Simulation summary

r²SCANh run on Ge2 O6 Zr1 (#162) finished: calculated band gap Eg = 5.08 eV
DSH+SOC run on Al1 Nb1 O6 Sr2 (#87), +2.4% axial strain in the [110] direction finished: calculated band gap Eg = 5.69 eV
DD-r²SCANH run on Cd2 Hg1 Mg1 Se4 (#121), biaxially strained by -1.2% in the (001) plane finished: calculated band gap Eg = 1.91 eV
GW (G0W0 from HSE06) run on Ba3Ga2O6 (I4/mmm) finished: calculated band gap Eg = 2.70 eV
HSE06 run on Co2 Fe2 Mn1 Sc1 (#44) (remark: doubtful: it relaxed to a cell whose proportions differ from the given one's by over 8%) finished: calculated band gap Eg = 0.00 eV
HSE06 run on orthorhombic NiSi (#62), +1.5% axial strain in the [010] direction finished: calculated band gap Eg = 0.00 eV; vs lab value: unstrained NiSi (Pnma): band gap = 0 eV (a metal, no gap)
PBEsol run on As1 Au1 (#63) finished: calculated band gap Eg = 0.00 eV
r²SCAN+rVV10 run on Pb5 Se3 Te2 (#71), under 4 GPa finished: calculated band gap Eg = 0.30 eV